Simulation summary

With r2SCAN meta-GGA, we obtain for Li3As (Fm-3m) (remark: doubtful) a mean nearest-neighbor separation of 2.632 Å, a cell length a of 6.078 Å and a mean nearest-neighbour (NN) distance of arsenic for a coordination number of 8 of 2.632 Å. In experiments on Li3As (Fm-3m), a = 6.214 Å (powder X-ray diffraction).

With HISS, we obtain for Al6SbAsTe4 (C2/m) a cell volume per atom of 23.0 Å^3/atom.

With rVV10, we obtain for GeIBr (Pmn21) a lowest Γ-point phonon frequency excluding acoustic modes (imaginary reported as negative) of 35.65 cm^-1.

Calculations on K2ThSnSe3S (Pm) with r2SCAN+D3(BJ)-ATM yield an effective mass of electrons of 0.94 m0.